{"formula": "MgO2Pb", "sg": "P4mm, no. 99", "xc": "HSE06@PBE", "calculated smallest direct gap [eV]": 2.666}
{"formula": "GaSb2Y", "sg": "P3m1, no. 156", "xc": "PBE", "calculated smallest direct gap [eV]": 0.276}
{"formula": "Ga2AlAs3", "sg": "P3m1", "case": "+3% biaxial strain in the (0001) plane, other dimensions held", "xc": "PBE0", "calculated smallest direct gap [eV]": 1.523}
{"formula": "ClCsI2Sn", "sg": "Pmmm, no. 47", "case": "-0.5% strain applied along the [010] axis", "xc": "HSE06", "calculated smallest direct gap [eV]": 2.448}
{"formula": "spinel MnO4Rh2", "case": "under biaxial strain of +1.2% in the (001) plane", "xc": "PBEsol", "calculated smallest direct gap [eV]": 0.591}
{"formula": "O6Pb2SbSc", "sg": "P4/mmm, no. 123", "case": "under biaxial strain of +1.2% in the (100) plane", "xc": "r²SCAN+rVV10", "calculated smallest direct gap [eV]": 2.657}
{"formula": "ordered Hf0.75Zr0.25S2", "sg": "C2/m, no. 12", "case": "under biaxial strain of +1.5% in the (100) plane", "xc": "vdW-DF-C09", "calculated smallest direct gap [eV]": 0.810}
{"formula": "RbAu3S2", "sg": "C2/m", "xc": "PBE", "calculated smallest direct gap [eV]": 1.473}
{"formula": "Na2OTe", "sg": "P31m, no. 157", "xc": "HSE06@PBE", "calculated smallest direct gap [eV]": 1.814}
{"formula": "ordered PbS0.2Te0.8", "sg": "I4/mmm, no. 139", "case": "at a pressure of 1.5 GPa", "xc": "HSEsol", "calculated smallest direct gap [eV]": 0.708}
{"formula": "ordered Al0.5In0.5N", "sg": "P4/mmm, no. 123", "case": "cell parameters taken from ScInN2", "xc": "LDA", "calculated smallest direct gap [eV]": 1.035, "observed": "Al0.5In0.5N (alloy, wurtzite, P63mc): optical gap = 2.56 eV (film, sputtered on sapphire, degenerate n-type 10^20-10^21 cm-3, Burstein-Moss shifted)"}
{"formula": "ordered Cs0.75Rb1.25O", "sg": "Cm, no. 8", "case": "42% unlike-species pairs, Cm ordering", "xc": "RPBE", "calculated smallest direct gap [eV]": 0.291}
{"formula": "B5InN5P", "sg": "Amm2, no. 38", "xc": "PBE+D3", "remark": "doubtful: the gap is so narrow that the bands may be crossed or inverted", "calculated smallest direct gap [eV]": 0.552}
{"formula": "As2Ga2InP", "sg": "P3m1, no. 156", "xc": "HSE06", "calculated smallest direct gap [eV]": 0.625}
{"formula": "CaMgOS", "sg": "Pmmm, no. 47", "xc": "PBE", "calculated smallest direct gap [eV]": 0.602}
{"formula": "NaNbO3", "sg": "R3m, no. 160", "case": "+2.4% (0001) biaxial strain, out-of-plane dimension fixed", "xc": "PBE", "calculated smallest direct gap [eV]": 3.610, "observed": "unstrained NaNbO3 (Pbcm): smallest direct gap = 4.45 eV (295 K, spectroscopic ellipsometry)"}
{"formula": "AgCd2InS4", "sg": "Pmn21, no. 31", "xc": "HSE06@PBE", "calculated smallest direct gap [eV]": 1.803}
{"formula": "HgK2O2", "sg": "I4/mmm, no. 139", "xc": "r²SCAN", "calculated smallest direct gap [eV]": 2.460}
{"formula": "MoSe2Te2W", "sg": "P3m1, no. 156", "case": "-2.4% uniaxial deformation along [1-100], cell otherwise fixed", "xc": "GW (G0W0 from PBE)", "remark": "doubtful", "calculated smallest direct gap [eV]": 1.694}
{"formula": "Al2Ga6S2Se3Te3", "sg": "Pm, no. 6", "case": "at a pressure of 3 GPa", "xc": "HSE06@PBE", "calculated smallest direct gap [eV]": 1.330}
{"formula": "CuPt-ordered InP0.5As0.5", "sg": "R3m, no. 160", "case": "+3% (0001) biaxial strain, out-of-plane dimension fixed", "xc": "PW91", "remark": "doubtful: the gap is so narrow that the bands may be crossed or inverted", "calculated smallest direct gap [eV]": 0.058}
{"formula": "Al2LaLuO6", "sg": "R32, no. 155", "case": "under biaxial strain of -2.4% in the (0001) plane", "xc": "HSE06@PBE", "calculated smallest direct gap [eV]": 6.772}
{"formula": "CdO4Se", "sg": "Cmcm, no. 63", "xc": "HSE06", "calculated smallest direct gap [eV]": 3.893}
{"formula": "2H-SZn", "case": "initialized in the wurtzite phase", "xc": "PBE", "calculated smallest direct gap [eV]": 2.078, "observed": "band gap = 3.87 eV"}